Computed values

1. WSeO6 (space group P4/mmm), at a pressure of 3 GPa: DFT-PBEsol lattice constant a 5.146 Å, lattice constant c 3.709 Å, density 6.067 g/cm³, mean distance to the nearest neighbour 1.791 Å, mean distance from the Se site to its 6 nearest neighbours 1.787 Å
2. ordered SrHf0.5Zr0.5O3 (space group P4/mbm), (001) plane strained biaxially by +2.4%, remaining dimensions unchanged: DFT-PBE energy relative to the unstrained cell 15.17 meV/atom, mean in-plane stress, positive in tension 7.125 GPa
3. MnFe (space group Pm-3m): BLYP volume 11.6 Å³ per atom
4. TaMoN2 (space group Imm2), +2.4% [010] uniaxial strain: PET-OMAD-S (machine-learned potential) energy relative to the unstrained cell 10.22 meV/atom, uniaxial stress, positive in tension 13.68 GPa
5. α-ThSi2-type strontium disilicide, ε_biax = -0.75% in the (001) plane: DFT-PBEsol density of states within about 0.2 eV of the Fermi level 0.273 states/eV per atom, energy relative to the unstrained cell 0.951 meV/atom, mean in-plane stress, positive in tension -0.869 GPa
6. tungsten disulfide (WS2), 2D form, strained -2% along both in-plane axes: DFT-HSE06 electron affinity 3.51 eV
7. gallium telluride (GaTe), 2D form, strained -0.75% along both in-plane axes: HSE06@PBE theoretical smallest direct gap 2.518 eV
8. GaAl2Sb3 (space group P3m1), +2.4% biaxial strain in the (10-10) plane: DFT-PBE volume 31.3 Å³ per atom
9. B2S2Te (space group I41md): PET-MAD-S 1.6 (machine-learned potential) lowest optical phonon at the zone centre (negative if imaginary) 104.1 cm⁻¹
10. Ti3Ag (space group Pm-3m), -1% biaxial strain in the (001) plane: DFT-PBE (remark: doubtful) net magnetic moment 0.22 μB per atom
11. ordered Rb0.4K0.6Cl (space group C2/m): DFT-PBEsol formation energy -1.95 eV per atom
12. ordered Hf0.25Ti0.5Zr0.25O2 (space group Pmm2), shear strain of +1.8% between the [010] and [001] directions: DFT-PBEsol mean electron effective mass 0.71 electron masses
13. MoReSe4 (space group P-6m2): rev-vdW-DF2 volume 20.2 Å³ per atom
14. thallium iodide (TlI) (space group Fm-3m), (001) plane strained biaxially by +1%, remaining dimensions unchanged: DFT-PBE (remark: without LO-TO splitting) highest zone-center phonon frequency 41 cm⁻¹ [experimental value: unstrained TlI (CsCl type, Pm-3m): zone-centre TO phonon = 52 cm⁻¹]
15. In2GaAlP4 (space group R3m): DFT-PBEsol density 4.103 g/cm³, mean distance to the nearest neighbour 2.418 Å, lattice constant a 4.007 Å, lattice constant c 39.32 Å, mean distance from the P site to its 4 nearest neighbours 2.456 Å
16. MgCr2O4 (space group Fd-3m): SevenNet-0 (machine-learned potential) (remark: not the ground state) volume 10.9 Å³ per atom [experimental value: volume = 10.33 Å³/atom (diffraction)]